{"compound": "Hf3ZrCN2", "space_group": "#160", "method": "PET-OMAD-S (machine-learned potential)", "heat of formation [eV atom⁻¹]": -1.41}
{"compound": "MnI2 (manganese(II) iodide)", "space_group": "#12", "method": "LDA", "calculated E_gap [eV]": 1.41, "measured": "MnI2 (P-3m1): band gap 4.4 eV (film, 1 layer, scanning tunnelling microscopy and spectroscopy)"}
{"compound": "Ba4Sb2S", "space_group": "#139", "method": "PET-MAD-S 1.6 (machine-learned potential)", "volume per atom [Å³/atom]": 43.7}
{"compound": "VPt3S3Se5", "space_group": "P3m1", "method": "LDA", "N(E) within ~0.4 eV of E_F [states/eV per atom]": 0.394, "electron spin polarization in an energy window around E_F [%]": 47.61, "max. atomic spin moment m_s [μB]": 1.272}
{"compound": "full-Heusler MnPd2Sn", "method": "OFR2", "volume per atom [Å³/atom]": 15.9, "measured": "volume 16.25 Å³/atom (diffraction)"}
{"compound": "Pd3Ni2GeSi4", "space_group": "Amm2", "method": "r2SCAN", "N(E) within ~0.2 eV of E_F [states/eV per atom]": 0.422}
{"compound": "In2CS", "space_group": "#122", "system": "+4.5% strain applied along the [110] axis", "method": "MACE-MPA-0 (machine-learned potential)", "volume per atom [Å³/atom]": 21.1}
{"compound": "SmPtGe", "space_group": "#63", "method": "PET-OMat-S (machine-learned potential)", "volume per atom [Å³/atom]": 21.1}
{"compound": "Re3FePdNi3", "space_group": "#99", "method": "HSE06", "remark": "doubtful", "volume per atom [Å³/atom]": 12.8}
{"compound": "SbI3 (antimony triiodide)", "space_group": "#12", "system": "at the lattice parameters of RuI3", "method": "HSE06", "calculated E_gap [eV]": 1.76, "measured": "unstrained SbI3 (R-3): band gap 2.2 eV"}
{"compound": "GeSe", "space_group": "Pmma", "method": "r2SCAN+rVV10", "N(E) within ~0.2 eV of E_F [states/eV per atom]": 0.080}
{"compound": "SbS3", "space_group": "#2", "method": "r2SCAN+rVV10", "remark": "doubtful: it includes the strain energy of another functional's geometry", "heat of formation [eV atom⁻¹]": -0.14}
{"compound": "SnPt2SSe5", "space_group": "#156", "method": "HSE06", "calculated direct band gap [eV]": 1.383}
{"compound": "Pt6In2SnSb", "space_group": "#187", "method": "r2SCAN", "theoretical density [g/cm³]": 14.25, "⟨d_NN⟩ [angstrom]": 2.664, "lattice parameter a [angstrom]": 4.452, "cell length c [angstrom]": 11.14, "mean distance between the platinum site and the 11 closest atoms [angstrom]": 2.873}
{"compound": "Al5P2As3", "space_group": "#119", "system": "pressure: 1 GPa", "method": "HSE06", "calculated direct band gap [eV]": 2.252, "median photon energy of the optical transitions [eV]": 5.599}
{"compound": "SrBiFeNbO6", "space_group": "#146", "system": "under biaxial strain of -2.25% in the (0001) plane, other dimensions fixed", "method": "mBEEF", "max. atomic spin moment m_s [μB]": 3.637, "energy relative to the unstrained structure [meV/atom]": 12.88, "avg. in-plane stress (+ = tension) [GPa]": -6.476}
{"compound": "Bi2Ir2O7", "space_group": "Fd-3m", "method": "MS1", "heat of formation [eV atom⁻¹]": -0.94}
{"compound": "GaNbO4 (gallium niobate)", "space_group": "#1", "method": "r2SCAN", "calculated direct band gap [eV]": 2.936}
{"compound": "Sr4Te3S", "space_group": "#221", "system": "uniaxial ε_[001] = +2%, ε_⊥ = 0", "method": "PBEsol", "lowest zone-center optical phonon frequency (negative if imaginary) [cm-1]": -40.52, "average electronic part of the relative permittivity": 5.869, "direction-averaged n(0)": 2.423}
{"compound": "InGa3P3Sb", "space_group": "#156", "method": "SOGGA", "heat of formation [eV atom⁻¹]": -0.18}
{"compound": "La8Hg2Ag", "space_group": "C2/m", "method": "PET-MAD-S 1.6 (machine-learned potential)", "remark": "doubtful: it relaxed to a cell whose proportions differ from the given one's by over 8%", "heat of formation [eV atom⁻¹]": -0.25}
{"compound": "fcc copper", "method": "rSCAN", "N(E) within ~0.2 eV of E_F [states/eV per atom]": 0.276, "avg. Fermi velocity v_F [10⁵ m/s]": 11.79}
{"compound": "PbMg5S4Se2", "space_group": "#156", "method": "r2SCAN", "calculated direct band gap [eV]": 1.985}
{"compound": "Ca3Al2O6 (tricalcium aluminate)", "space_group": "#139", "method": "HSE06", "heat of formation [eV atom⁻¹]": -3.06, "measured": "Ca3Al2O6 (cubic, Pa-3): formation enthalpy -3589.5 kJ/mol (298 K)"}